{"compound": "InGaO3", "space_group": "C2/m, No. 12", "method": "r²SCAN", "cell parameter a [Å]": 11.22, "unit-cell edge length b [Å]": 3.140, "length of lattice vector c [Å]": 6.756, "D_calc [g cm⁻³]": 6.702, "mean nearest-neighbour (NN) spacing [Å]": 1.968, "angle β between the conventional lattice vectors a and c [deg]": 104.5}
{"compound": "Ru2Co2PtAl5", "space_group": "P4mm, No. 99", "method": "GGA-PBE", "cell parameter a [Å]": 2.985, "length of lattice vector c [Å]": 14.63, "D_calc [g cm⁻³]": 8.279, "mean nearest-neighbour (NN) spacing [Å]": 2.538, "shortest Pt–X distance (X in the first shell) [Å]": 2.644, "maximum first-shell bond length around platinum [Å]": 3.051}
{"compound": "RuPtO4", "space_group": "Cmmm, No. 65", "system": "uniaxial strain ∥ [010]: +0.5%", "method": "GGA-PBEsol", "cell parameter a [Å]": 6.363, "unit-cell edge length b [Å]": 6.398, "length of lattice vector c [Å]": 3.129, "D_calc [g cm⁻³]": 9.390, "mean nearest-neighbour (NN) spacing [Å]": 1.955, "shortest Pt–X distance (X in the first shell) [Å]": 1.993}
{"compound": "TiSiC2", "space_group": "Cm, No. 8", "system": "biaxially strained by -2.4% in the (001) plane", "method": "GGA-PBE", "cell parameter a [Å]": 35.98, "unit-cell edge length b [Å]": 3.132, "length of lattice vector c [Å]": 5.714, "D_calc [g cm⁻³]": 3.614, "mean nearest-neighbour (NN) spacing [Å]": 1.912, "shortest C–X distance (X in the first shell) [Å]": 1.839}
{"compound": "Fe3NO4F3", "space_group": "R3, No. 146", "method": "PBE+U", "cell parameter a [Å]": 12.46, "length of lattice vector c [Å]": 4.042}
{"compound": "ordered Ga0.75Al0.25P0.25As0.75", "space_group": "Cm, No. 8", "system": "biaxially strained by +0.8% in the (010) plane", "method": "r²SCAN", "cell parameter a [Å]": 13.27, "unit-cell edge length b [Å]": 3.957, "length of lattice vector c [Å]": 6.929, "D_calc [g cm⁻³]": 4.560, "mean nearest-neighbour (NN) spacing [Å]": 2.419, "shortest As–X distance (X in the first shell) [Å]": 2.441}
{"compound": "ordered AlP0.5Sb0.5", "space_group": "R3m, No. 160", "system": "under 0.5 GPa", "method": "GGA-PBE", "cell parameter a [Å]": 4.128, "length of lattice vector c [Å]": 20.34, "D_calc [g cm⁻³]": 3.430, "mean nearest-neighbour (NN) spacing [Å]": 2.462, "shortest Sb–X distance (X in the first shell) [Å]": 2.601, "maximum first-shell bond length around antimony [Å]": 2.670}
{"compound": "Ti2NbVSi4", "space_group": "Pmmm, No. 47", "method": "GGA-PBE", "cell parameter a [Å]": 3.513, "unit-cell edge length b [Å]": 4.398, "length of lattice vector c [Å]": 7.533, "D_calc [g cm⁻³]": 5.021, "mean nearest-neighbour (NN) spacing [Å]": 2.556}
{"compound": "CaMnSn", "space_group": "P4/nmm, No. 129", "observed": "a = 4.484, c = 7.499 Å (diffraction)", "method": "GGA-PBEsol", "remark": "not the ground state", "cell parameter a [Å]": 4.450, "length of lattice vector c [Å]": 7.207, "D_calc [g cm⁻³]": 4.974, "mean nearest-neighbour (NN) spacing [Å]": 2.881}
{"compound": "Fe2GeS2Se", "space_group": "Pc, No. 7", "system": "uniaxial strain ∥ [001]: -1.6%", "method": "GGA-PBEsol", "cell parameter a [Å]": 5.692, "unit-cell edge length b [Å]": 5.634, "length of lattice vector c [Å]": 5.619, "D_calc [g cm⁻³]": 6.500, "mean nearest-neighbour (NN) spacing [Å]": 2.209, "shortest S–X distance (X in the first shell) [Å]": 2.116}
{"compound": "ZrMoSi4", "space_group": "P2", "system": "-1.6% uniaxial strain along [001]", "method": "GGA-PBE", "cell parameter a [Å]": 4.831, "unit-cell edge length b [Å]": 6.668, "length of lattice vector c [Å]": 8.318, "D_calc [g cm⁻³]": 5.569, "mean nearest-neighbour (NN) spacing [Å]": 2.578, "shortest Zr–X distance (X in the first shell) [Å]": 2.643}
{"compound": "Ba2MnVSb4", "space_group": "I-4m2, No. 119", "system": "biaxially strained by +3% in the (001) plane", "method": "GGA-PBEsol", "remark": "not the ground state", "cell parameter a [Å]": 4.476, "length of lattice vector c [Å]": 23.41, "D_calc [g cm⁻³]": 6.142, "mean nearest-neighbour (NN) spacing [Å]": 2.998, "shortest Ba–X distance (X in the first shell) [Å]": 3.496, "maximum first-shell bond length around barium [Å]": 3.600}